| formula | symmetry | system | theory | average volume per atom [Å^3/atom] | observed |
|---|---|---|---|---|---|
| Al₂PAs | #160 | - | RPBE | 23 | - |
| TiCu | #156 | - | MACE-MPA-0 (machine-learned potential) | 14 | TiCu (P4/mmm): volume 14.08 Å³/atom (diffraction) |
| Zr₃Ta₃Ga₄ | #38 | - | PET-OMat-S (machine-learned potential) | 18 | - |
| In4PSb3 | P3m1 | -0.8% biaxial strain in the (0001) plane | PET-OMAD-S (machine-learned potential) | 32 | - |
| Cd₂HgS₂Se | #156 | (0001) biaxial strain, ε = +1.6% | GGA-PBE | 28 | - |
| CsPbBrCl₂ perovskite | #123 | uniaxial [001] strain of +2.25% | PET-MAD-S 1.6 (machine-learned potential) | 39 | - |
| TaWMo | #107 | - | EAM (force field) | 16 | - |
| hexagonal sodium antimonide | #194 | under 1 GPa | r²SCAN | 28 | Na3Sb (P63/mmc) at ambient pressure: volume 29.48 Å³/atom (diffraction) |
| cubic perovskite calcium zirconate | - | under 3 GPa | rSCAN | 14 | CaZrO3 (Pm-3m) at ambient pressure: volume 12.99 Å³/atom (diffraction) |
| Ti₃Nb₂N₅ | #71 | - | r²SCAN | 10 | - |
| PbMgSSe | R3m | at 2 GPa | RPBE | 28 | - |
| MoSn2 | P6222 | - | PET-OMat-S (machine-learned potential) | 20 | - |